Relaxed structures from a DFT study of Co on Zn's site in ZnO (P63mc); neutral

They can include metastable forms, forms that only their symmetry keeps from distorting, and reference structures, such as a clean host or a free molecule. Many lattices were held, and may come from another functional.

A supercell with the defect (1 Co, 36 O and 35 Zn atoms, net moment 3 μB), relaxed in r2SCAN:
72
Lattice="9.7223 0 0 4.8612 8.4198 0 0 0 10.4402" pbc="T T T"
Zn 3.244 1.874 -0.001
Zn 6.486 1.874 -0.001
Zn 8.106 4.68 -0.001
Zn 11.346 4.679 -0.001
Zn 6.485 7.488 -0.001
Zn 12.967 7.487 -0.001
O 3.238 1.869 1.98
O 6.479 1.869 1.98
O 9.719 1.869 1.977
O 4.858 4.676 1.98
O 8.099 4.676 1.98
O 11.34 4.676 1.98
O 6.479 7.483 1.98
O 9.719 7.483 1.98
O 12.96 7.482 1.98
Zn 1.615 0.934 2.607
Zn 4.858 0.933 2.609
Zn 8.1 0.934 2.607
Zn 3.237 3.74 2.609
Zn 6.478 3.74 2.609
Zn 9.719 3.738 2.607
Zn 4.857 6.546 2.609
Zn 8.098 6.546 2.609
Zn 11.339 6.546 2.609
O 1.623 0.938 4.589
O 4.864 0.937 4.59
O 8.105 0.938 4.589
O 3.244 3.744 4.59
O 6.484 3.744 4.59
O 9.725 3.744 4.589
O 4.864 6.551 4.59
O 8.105 6.551 4.59
O 11.345 6.551 4.59
Zn 3.244 1.873 5.218
Zn 6.486 1.873 5.218
Zn 9.726 1.874 5.219
Zn 4.865 4.68 5.219
Zn 8.106 4.68 5.218
Zn 11.346 4.68 5.219
Zn 6.485 7.487 5.218
Zn 9.726 7.487 5.219
Zn 12.967 7.487 5.218
O 3.238 1.869 7.2
O 6.479 1.869 7.2
O 9.719 1.869 7.201
O 4.858 4.676 7.2
O 8.099 4.676 7.2
O 11.34 4.676 7.2
O 6.479 7.483 7.2
O 9.719 7.482 7.201
O 12.96 7.483 7.2
Zn 1.617 0.933 7.83
Zn 4.857 0.933 7.829
Zn 8.098 0.933 7.83
Zn 3.237 3.74 7.829
Zn 6.478 3.739 7.829
Zn 9.719 3.74 7.83
Zn 4.857 6.546 7.829
Zn 8.098 6.546 7.829
Zn 11.339 6.546 7.829
O 1.624 0.937 9.81
O 4.864 0.938 9.81
O 8.104 0.937 9.81
O 3.243 3.744 9.81
O 6.484 3.744 9.81
O 9.725 3.745 9.81
O 4.864 6.551 9.81
O 8.104 6.551 9.81
O 11.346 6.55 9.81
Co 9.726 1.874 10.434
Zn 4.865 4.68 10.439
Zn 9.726 7.487 10.439

A supercell with the defect (1 Co, 96 O and 95 Zn atoms, net moment 3 μB), relaxed in r2SCAN:
192
Lattice="12.9631 0 0 6.4815 11.2264 0 0 0 15.6603" pbc="T T T"
Zn 3.241 1.871 -0.001
Zn 6.482 1.871 -0.001
Zn 9.723 1.871 -0.001
Zn 4.862 4.678 -0.001
Zn 8.103 4.678 -0.001
Zn 6.482 7.485 -0.001
Zn 9.723 7.485 -0.001
Zn 12.964 7.484 -0.001
Zn 16.204 7.484 -0.001
Zn 8.102 10.292 -0.001
Zn 11.343 10.291 -0.002
Zn 17.825 10.292 -0.001
O 3.24 1.871 1.98
O 6.481 1.871 1.98
O 9.722 1.871 1.98
O 12.962 1.871 1.977
O 4.861 4.677 1.98
O 8.101 4.678 1.98
O 11.342 4.677 1.98
O 14.583 4.677 1.98
O 6.481 7.484 1.98
O 9.722 7.484 1.98
O 12.963 7.484 1.98
O 16.203 7.484 1.98
O 8.101 10.291 1.98
O 11.342 10.291 1.98
O 14.583 10.291 1.98
O 17.824 10.29 1.98
Zn 1.618 0.936 2.606
Zn 4.86 0.935 2.609
Zn 8.101 0.935 2.608
Zn 11.343 0.936 2.606
Zn 3.24 3.742 2.609
Zn 6.481 3.742 2.609
Zn 9.722 3.742 2.609
Zn 12.963 3.74 2.606
Zn 4.86 6.548 2.609
Zn 8.101 6.548 2.609
Zn 11.342 6.548 2.608
Zn 14.583 6.548 2.608
Zn 6.481 9.355 2.609
Zn 9.722 9.355 2.609
Zn 12.962 9.355 2.608
Zn 16.203 9.355 2.609
O 1.621 0.936 4.589
O 4.862 0.936 4.59
O 8.102 0.936 4.59
O 11.343 0.936 4.589
O 3.241 3.742 4.59
O 6.482 3.743 4.59
O 9.723 3.742 4.59
O 12.964 3.742 4.589
O 4.862 6.549 4.59
O 8.102 6.549 4.59
O 11.343 6.549 4.59
O 14.584 6.549 4.59
O 6.482 9.356 4.59
O 9.723 9.356 4.59
O 12.964 9.356 4.59
O 16.204 9.356 4.59
Zn 3.241 1.871 5.218
Zn 6.482 1.871 5.219
Zn 9.723 1.871 5.218
Zn 12.964 1.872 5.218
Zn 4.862 4.678 5.219
Zn 8.103 4.678 5.219
Zn 11.344 4.678 5.218
Zn 14.584 4.678 5.218
Zn 6.482 7.485 5.219
Zn 9.723 7.485 5.219
Zn 12.964 7.485 5.219
Zn 16.204 7.485 5.219
Zn 8.103 10.292 5.218
Zn 11.343 10.291 5.219
Zn 14.584 10.291 5.219
Zn 17.825 10.292 5.218
O 3.24 1.871 7.2
O 6.481 1.871 7.2
O 9.722 1.871 7.2
O 12.963 1.871 7.199
O 4.861 4.677 7.2
O 8.101 4.678 7.2
O 11.342 4.677 7.2
O 14.583 4.677 7.2
O 6.481 7.484 7.2
O 9.722 7.484 7.2
O 12.963 7.484 7.2
O 16.203 7.484 7.2
O 8.101 10.291 7.2
O 11.342 10.291 7.2
O 14.583 10.291 7.2
O 17.824 10.291 7.2
Zn 1.619 0.935 7.828
Zn 4.86 0.935 7.828
Zn 8.101 0.935 7.828
Zn 11.342 0.935 7.828
Zn 3.24 3.742 7.828
Zn 6.481 3.742 7.829
Zn 9.722 3.742 7.828
Zn 12.963 3.742 7.829
Zn 4.86 6.548 7.829
Zn 8.101 6.548 7.829
Zn 11.342 6.548 7.828
Zn 14.583 6.548 7.828
Zn 6.481 9.355 7.828
Zn 9.722 9.355 7.829
Zn 12.962 9.355 7.829
Zn 16.203 9.355 7.829
O 1.621 0.936 9.81
O 4.862 0.936 9.81
O 8.102 0.936 9.81
O 11.343 0.936 9.81
O 3.241 3.742 9.81
O 6.482 3.742 9.81
O 9.723 3.742 9.81
O 12.964 3.742 9.81
O 4.862 6.549 9.81
O 8.102 6.549 9.81
O 11.343 6.549 9.81
O 14.584 6.549 9.81
O 6.482 9.356 9.81
O 9.723 9.356 9.81
O 12.964 9.356 9.81
O 16.204 9.356 9.81
Zn 3.241 1.871 10.439
Zn 6.482 1.871 10.439
Zn 9.723 1.871 10.439
Zn 12.964 1.871 10.439
Zn 4.862 4.678 10.439
Zn 8.103 4.678 10.439
Zn 11.343 4.678 10.438
Zn 14.584 4.678 10.438
Zn 6.482 7.485 10.439
Zn 9.723 7.485 10.439
Zn 12.964 7.484 10.439
Zn 16.204 7.485 10.439
Zn 8.103 10.291 10.439
Zn 11.343 10.291 10.439
Zn 14.584 10.291 10.439
Zn 17.825 10.291 10.438
O 3.24 1.871 12.42
O 6.481 1.871 12.42
O 9.722 1.871 12.42
O 12.962 1.871 12.421
O 4.861 4.677 12.42
O 8.102 4.677 12.42
O 11.342 4.677 12.42
O 14.583 4.677 12.42
O 6.481 7.484 12.42
O 9.722 7.484 12.42
O 12.963 7.484 12.421
O 16.203 7.484 12.42
O 8.101 10.291 12.42
O 11.342 10.291 12.42
O 14.583 10.291 12.42
O 17.824 10.291 12.42
Zn 1.62 0.935 13.05
Zn 4.86 0.935 13.049
Zn 8.101 0.935 13.049
Zn 11.342 0.935 13.05
Zn 3.24 3.742 13.049
Zn 6.481 3.742 13.049
Zn 9.722 3.742 13.049
Zn 12.963 3.742 13.05
Zn 4.86 6.548 13.049
Zn 8.101 6.548 13.049
Zn 11.342 6.548 13.049
Zn 14.583 6.548 13.049
Zn 6.481 9.355 13.049
Zn 9.722 9.355 13.049
Zn 12.962 9.355 13.049
Zn 16.203 9.355 13.049
O 1.621 0.936 15.03
O 4.861 0.936 15.031
O 8.103 0.936 15.03
O 11.342 0.936 15.03
O 3.241 3.742 15.03
O 6.482 3.743 15.03
O 9.723 3.742 15.03
O 12.964 3.743 15.03
O 4.862 6.549 15.03
O 8.102 6.549 15.03
O 11.343 6.549 15.03
O 14.584 6.548 15.03
O 6.482 9.356 15.03
O 9.722 9.356 15.031
O 12.964 9.356 15.03
O 16.205 9.356 15.031
Co 12.963 1.871 15.654
Zn 11.344 4.677 15.659
Zn 14.584 4.677 15.659
Zn 14.584 10.291 15.659

A supercell with the defect (1 Co, 36 O and 35 Zn atoms, net moment 3 μB), relaxed in HSE06 with r2SCAN's correction to the forces for the k-mesh:
72
Lattice="9.7644 0 0 4.8822 8.4562 0 0 0 10.4873" pbc="T T T"
O 3.253 1.878 1.989
O 6.508 1.878 1.989
O 9.763 1.878 1.988
O 4.88 4.696 1.989
O 8.135 4.696 1.99
O 11.39 4.697 1.99
O 6.507 7.516 1.99
O 9.762 7.515 1.989
O 13.017 7.516 1.99
Zn 1.623 0.938 2.62
Zn 4.879 0.937 2.619
Zn 8.136 0.938 2.619
Zn 3.252 3.756 2.62
Zn 6.507 3.756 2.62
Zn 9.762 3.755 2.62
Zn 4.879 6.575 2.619
Zn 8.134 6.575 2.62
Zn 11.389 6.575 2.62
O 1.629 0.942 4.612
O 4.884 0.941 4.611
O 8.14 0.942 4.612
O 3.257 3.76 4.611
O 6.511 3.76 4.611
O 9.766 3.76 4.612
O 4.884 6.578 4.611
O 8.139 6.579 4.611
O 11.394 6.579 4.611
Zn 3.258 1.882 5.241
Zn 6.513 1.881 5.241
Zn 9.767 1.882 5.244
Zn 4.885 4.7 5.242
Zn 8.14 4.7 5.241
Zn 11.395 4.7 5.241
Zn 6.512 7.519 5.241
Zn 9.767 7.519 5.241
Zn 13.022 7.519 5.241
O 3.253 1.878 7.233
O 6.507 1.878 7.233
O 9.762 1.878 7.236
O 4.88 4.696 7.233
O 8.135 4.696 7.233
O 11.39 4.696 7.233
O 6.507 7.515 7.233
O 9.762 7.515 7.233
O 13.017 7.515 7.233
Zn 1.626 0.936 7.864
Zn 4.879 0.937 7.863
Zn 8.132 0.936 7.864
Zn 3.252 3.756 7.863
Zn 6.507 3.756 7.863
Zn 9.761 3.758 7.864
Zn 4.879 6.575 7.863
Zn 8.134 6.575 7.863
Zn 11.389 6.575 7.863
O 1.63 0.94 9.855
O 4.884 0.941 9.855
O 8.138 0.94 9.855
O 3.256 3.76 9.855
O 6.512 3.76 9.855
O 9.766 3.761 9.855
O 4.884 6.579 9.855
O 8.138 6.579 9.855
O 11.394 6.579 9.855
Zn 3.258 1.881 10.485
Zn 6.513 1.881 10.485
Co 9.768 1.882 10.481
Zn 4.885 4.7 10.485
Zn 8.14 4.701 10.485
Zn 11.394 4.701 10.485
Zn 6.513 7.519 10.485
Zn 9.767 7.519 10.485
Zn 13.021 7.519 10.485

A supercell with the defect (1 Co, 36 O and 35 Zn atoms, net moment 3 μB), relaxed in PBEsol with r2SCAN's correction to the forces for the k-mesh:
72
Lattice="9.708 0 0 4.854 8.4074 0 0 0 10.449" pbc="T T T"
Zn 3.238 1.873 0.001
Zn 6.479 1.873 0.002
Zn 4.858 4.675 0.001
Zn 8.096 4.672 0
Zn 11.329 4.67 0.001
Zn 6.475 7.48 0.001
Zn 9.712 7.477 0.002
Zn 12.949 7.479 0.001
O 3.233 1.866 1.98
O 6.468 1.866 1.98
O 9.704 1.863 1.96
O 4.851 4.669 1.98
O 8.087 4.667 1.978
O 11.322 4.667 1.979
O 6.469 7.47 1.979
O 9.705 7.471 1.98
O 12.94 7.47 1.979
Zn 1.611 0.932 2.607
Zn 4.85 0.931 2.614
Zn 8.088 0.931 2.608
Zn 3.232 3.733 2.614
Zn 6.468 3.733 2.614
Zn 9.704 3.728 2.605
Zn 4.85 6.536 2.614
Zn 8.086 6.535 2.613
Zn 11.322 6.535 2.614
O 1.621 0.937 4.587
O 4.857 0.937 4.593
O 8.093 0.937 4.588
O 3.239 3.739 4.593
O 6.476 3.739 4.593
O 9.711 3.738 4.586
O 4.857 6.543 4.593
O 8.093 6.541 4.593
O 11.329 6.541 4.593
Zn 3.239 1.871 5.225
Zn 6.477 1.871 5.225
Zn 9.712 1.871 5.222
Zn 4.858 4.674 5.225
Zn 8.096 4.673 5.225
Zn 11.329 4.673 5.225
Zn 6.477 7.478 5.226
Zn 9.712 7.476 5.226
Zn 12.948 7.478 5.226
O 3.231 1.865 7.205
O 6.47 1.865 7.206
O 9.705 1.866 7.201
O 4.851 4.669 7.204
O 8.088 4.668 7.205
O 11.321 4.668 7.205
O 6.469 7.474 7.206
O 9.705 7.471 7.205
O 12.94 7.473 7.206
Zn 1.612 0.933 7.842
Zn 4.85 0.932 7.838
Zn 8.088 0.933 7.842
Zn 3.232 3.734 7.837
Zn 6.468 3.734 7.837
Zn 9.704 3.731 7.84
Zn 4.85 6.536 7.837
Zn 8.086 6.536 7.837
Zn 11.322 6.536 7.838
O 1.61 0.946 9.823
O 4.857 0.939 9.818
O 8.103 0.943 9.823
O 3.239 3.74 9.816
O 6.475 3.74 9.816
O 9.711 3.724 9.821
O 4.857 6.544 9.816
O 8.092 6.542 9.818
O 11.33 6.54 9.818
Co 9.711 1.871 10.443
